First-principles data

[HSE06] NH4GeCl3 (space group #33): calculated band gap = 3.90 eV
[HSE06] TiZnN2 (space group #4): calculated band gap = 3.02 eV
[HSE06] Li2CdGeSe4 (space group Pmn21): calculated band gap = 2.51 eV [measured: Li2CdGeSe4 (Pna21): band gap = 2.5 eV (powder, diffuse reflectance)]
[HSE06] Pt2CaAs (space group #62): calculated band gap = 0.00 eV
[r²SCAN] TaMnN (space group #129): calculated band gap = 0.00 eV
[HSE06] TcBa2O5 (space group #62): calculated band gap = 1.45 eV
[G0W0 with spin-orbit coupling] α-PbO2-type GeO2 (space group Pbcn): calculated band gap = 4.72 eV [measured: GeO2 (amorphous): optical gap = 5.6 eV (absorption edge, fused glass)]
[HSE06] TaO5As (space group #62): calculated band gap = 4.74 eV